BaSrCuAsO (Pm, no. 6) was studied in AM05 (remark: doubtful: it includes the strain energy of another functional's geometry), where its ΔE_mix vs. P21/m Ba2CuAsO and P21/m Sr2CuAsO equals 10.62 meV/atom.
Within r²SCAN, Mn12Al23Tl (Amm2, no. 38) (remark: not the ground state) is found to have an average DOS within approximately ±0.4 eV of the Fermi level of 0.453 states/eV per atom, a spin polarization near the Fermi level of -28.33 % and a maximum local spin moment of 2.892 μB.
Within AM05, Pd3AgCu2 (P4/mmm, no. 123) is found to have an average DOS within approximately ±0.4 eV of the Fermi level of 1.092 states/eV per atom.
Substitutional antimony on the titanium site in L12 TiPd3 (1-in-8 replacement) was studied in r²SCAN (remark: doubtful: the average over energy may be far from the value at the Fermi level itself, and can even change the other way), where its average DOS within approximately ±0.4 eV of the Fermi level equals 0.461 states/eV per atom.
Substitutional fluorine on the oxygen site (next to 1 Al, 1 Ga and 2 Sc) in ScGa2AlO6 (C2/c, no. 15) (dopant: F, 8.33%) was studied in HSE, where its calculated largest gap near EF equals 4.243 eV and its calculated highest occupied to lowest unoccupied eigenvalue gap equals 0.000 eV.
A neutral oxygen monovacancy (site 2 of 8) in ordered Mg0.5Cd0.125Zn0.375O (P3m1, no. 156) (48-atom supercell, elemental reference states) was studied in DFT-LDA (remark: doubtful: it includes the strain energy of another functional's geometry), where its ΔEf equals 4.89 eV.
Ta3WMo4Ru4Pt4 (Immm, no. 71) was studied in SevenNet-0 (machine-learned potential), where its cell volume per atom equals 15.7 A^3/atom.
Within GGA-PBEsol, ordered Ba2ZnAs0.5P1.5 (P1, no. 1) is found to have a mass density of 4.793 g cm⁻³, an average nearest-neighbour interatomic distance of 2.731 angstrom, a lattice parameter a of 8.562 angstrom, a lattice parameter b of 8.889 angstrom, a unit-cell edge length c of 9.065 angstrom and a mean interatomic distance between zinc and its 4 nearest neighbouring atoms of 2.690 angstrom.
Within PBEsol+DMFT, substitutional vanadium on the titanium site in epsilon-dititanium nitride (dopant: V, 12.5%) is found to have a max. long-lived d moment (PM state) of 0.197 μB and a highest instantaneous on-site magnetic moment of the d electrons of 1.919 μB.
A neutral magnesium monovacancy (site 4 of 5) in Mg15Bi (P-6m2, no. 187) (cell size N_atoms = 32) was studied in GGA-PBEsol, where its average DOS within approximately ±0.4 eV of the Fermi level equals 0.448 states/eV per atom.
A neutral nitrogen monovacancy (site 6 of 6) in Sc3In2AlN6 (Pm, no. 6) (48-atom supercell, elemental reference states) was studied in vdW-DF3-opt1 (remark: doubtful: it includes the strain energy of another functional's geometry), where its ΔEf equals 2.19 eV.
Within DFT-LDA, AgPtAu2Al4 (P21) (remark: doubtful: it includes the strain energy of another functional's geometry) is found to have a ΔEf of -0.52 eV/atom.
Within BLYP, the (010) surface of Ti5CrN6 (C2/m) (13.3 Å film) (remark: not the ground state) is found to have a calculated energy band gap of 0.00 eV.
Substitutional fluorine on the oxygen site (next to 6 Sr) in ordered Sr0.75Ca0.25O (Pm-3m, no. 221) (1-in-16 replacement) was studied in N12 (remark: doubtful: the moment doesn't fit the electron count, so bands are partly filled on this k-mesh), where its calculated largest gap near EF equals 3.337 eV and its calculated highest occupied to lowest unoccupied eigenvalue gap equals 0.000 eV.
Within GGA-PBEsol, the (11-20) surface of Hf4Sb2AsP (P-3m1) (7.6 Å film) is found to have a calculated energy band gap of 0.00 eV.
Within GGA-PBEsol, substitutional lead on the silicon site in Sr2RhCoSi2 (P-4m2, no. 115) (dopant: Pb, 25%) is found to have an average DOS within approximately ±0.4 eV of the Fermi level of 0.620 states/eV per atom.
A neutral arsenic monovacancy (site 1 of 3) in GaAl5P3As3 (Pm, no. 6) (24-atom supercell, elemental reference states) was studied in PET-OMat-S+D3(BJ) (machine-learned potential), where its ΔEf equals 3.63 eV.
The (010) surface of Ni3AgSn2Bi (Cm) (10.4 Å film) was studied in HISS, where its average DOS within approximately ±0.2 eV of the Fermi level equals 0.400 states/eV per atom.
Neutral fluorine at an interstitial site in K3Ta2NbO9 (Cmmm, no. 65) (cell size N_atoms = 30) was studied in GGA-PBEsol (remark: doubtful), where its calculated largest gap near EF equals 1.104 eV.
Within GGA-PBEsol, substitutional phosphorus on the antimony site in ordered In0.75Al0.25As0.75Sb0.25 (Pmm2, no. 25) (1-in-4 replacement) is found to have a calculated highest occupied to lowest unoccupied eigenvalue gap of 0.055 eV.
Within r2SCAN+rVV10, ordered Sc0.4Al0.6N (Imm2, no. 44) is found to have a calculated largest gap near EF of 3.094 eV and a calculated highest occupied to lowest unoccupied eigenvalue gap of 3.094 eV.
TiZnIn2 (P4/mmm, no. 123) was studied in OFR2, where its average DOS within approximately ±0.4 eV of the Fermi level equals 0.388 states/eV per atom.
Substitutional selenium on the sulfur site (site 2 of 2) in Y6As2PS3 (P-1, no. 2) (1-in-9 replacement) was studied in PET-MAD-S 1.6 (machine-learned potential), where its energy of substitution equals 0.50 eV.
Neutral oxygen at an interstitial site in HfZr3NbN5 (R3m, no. 160) (30-atom supercell, elemental reference states) was studied in r²SCAN, where its ΔEf equals -0.88 eV.
Within r2SCAN+D3(BJ), substitutional nitrogen on the oxygen site in SrHOBr (P6_3mc, no. 186) (1-in-8 replacement) is found to have a cell spin magnetic moment of 1 μB.
Within GGA-PBEsol, FeIr2Pd (R3m, no. 160) (remark: without LO-TO splitting) is found to have a highest phonon wavenumber at q = 0 (without LO–TO splitting) of 317 cm^-1.
Substitutional silicon on the carbon site (next to 2 Nb, 2 Ta and 2 Ti) in ordered TiTa0.5Nb0.5C2 (I4/mmm, no. 139) (1-in-16 replacement) was studied in HSE, where its average DOS within approximately ±0.4 eV of the Fermi level equals 0.245 states/eV per atom.
The (001) surface of RuSeTe (P213) (6.2 Å film) was studied in HSE, where its ionisation energy equals 5.39 eV.
Within HSE, substitutional zinc on the copper site in RuCu2Al6 (P-3m1, no. 164) (1-in-8 replacement) is found to have an energy of substitution of 0.28 eV.
Within GGA-PBEsol, Dy substituting for Y in YVO4 (I41/amd) (1 in 6) is found to have an energy of substitution of 0.56 eV.
Within HSE, yttrium orthoniobate (YNbO4) (P2/c, no. 13) is found to have a cell volume per atom of 12.1 A^3/atom. In experiments on YNbO4 (C2/c), the volume is 12.22 Å³/atom (diffraction).
A nanosheet of Hf3S3Se2Te was studied in r²SCAN, where its lattice parameter a equals 6.490 angstrom and its distance between the outermost atomic planes equals 3.239 angstrom.